How well do first-principles methods describe C22H18B2 (P21/c)?

Volume
- lab: 9.31 Å³/atom (108 K, diffraction)
- calculated, HSE06+D3: 9.312 Å³/atom
- calculated, rVV10: 9.015 Å³/atom
- calculated, r2SCAN+D4: 9.073 Å³/atom